DFT results

crystal & space group & system & theory & mean atomic volume [Å^3/atom] & expt. \\
\hline
TiSSe & P63mc & - & PBE+D3(BJ) & 20 & - \\
orthorhombic SnFeGe & Ima2 & ferromagnetic (001) sheets with alternating magnetization & DFT-PBEsol & 16 & - \\
monoclinic PdCrO$_2$ & C2/m & - & DFT-PBE & 11 & - \\
pyrochlore Lu$_2$Ti$_2$O$_7$ & - & -1% biaxial strain parallel to (001) & MACE-MPA-0 (machine-learned potential) & 11 & - \\
tetragonal Cd$_4$TeSe$_2$S & P$\bar{4}$2m & - & DFT-PBEsol & 29 & - \\
rhombohedral Li$_2$TaNbO$_6$ & R3 & +1% biaxial strain parallel to (0001) & DFT-PBE & 12 & - \\
tetragonal PbCaCu$_2$Se$_4$ & P4/mmm & - & DFT-PBE & 24 & - \\
trigonal Si$_6$CGe$_5$ & P3m1 & -3% biaxial strain parallel to (0001) & PET-MAD-S 1.6 (machine-learned potential) & 19 & - \\
BaSrHfZrO6 & Pmmm & -0.5% uniaxial strain along [001] & PET-OMat-S+D3(BJ) (machine-learned potential) & 14 & - \\
NiCuAl & Cm & - & DFT-PBE & 12 & - \\
tetragonal NiCu$_3$ & I4/mmm & - & DFT-PBEsol & 11 & - \\
cubic MnRhNiGe & F$\bar{4}$3m & - & PET-OMat-S (machine-learned potential) & 13 & - \\
orthorhombic TaNbCN & Imm2 & - & SevenNet-l3i5 (machine-learned potential) & 11 & - \\
LaPO4 & I41/amd & - & PET-OMAD-S (machine-learned potential) & 14 & LaPO4 (P21/c): volume 12.74 Å³/atom (diffraction) \\
cubic perovskite KNbO$_3$ & - & - & SevenNet-0 (machine-learned potential) & 13 & KNbO3 (P4mm): volume 12.98 Å³/atom (diffraction) \\
tetragonal Sn$_2$ZrTiO$_6$ & P4mm & - & SevenNet-l3i5 (machine-learned potential) & 14 & - \\
rhombohedral Ga$_2$TeSe & R3m & P = 2 GPa & PBE+D3(BJ) & 26 & - \\
diamond-cubic Ge & - & - & DFT-r2SCAN & 23 & volume 22.63 Å³/atom (diffraction) \\
trigonal NaMgGa$_2$Ge$_2$ & P3m1 & - & DFT-PBEsol & 19 & - \\
rhombohedral Sn$_2$CGe & R3m & - & PBE+D3 & 21 & - \\
Heusler FeCo$_2$Ge & - & - & DFT-r2SCAN & 12 & - \\
monoclinic Hf$_4$PtSi$_3$ & Pm & - & PET-OMat-S (machine-learned potential) & 18 & - \\
rhombohedral NaAlO$_2$ & R3m & P = 4.5 GPa & PET-OMat-S (machine-learned potential) & 10 & - \\
monoclinic RbHSO$_4$ & P2$_1$/c & - & MACE-MPA-0 (machine-learned potential) & 16 & - \\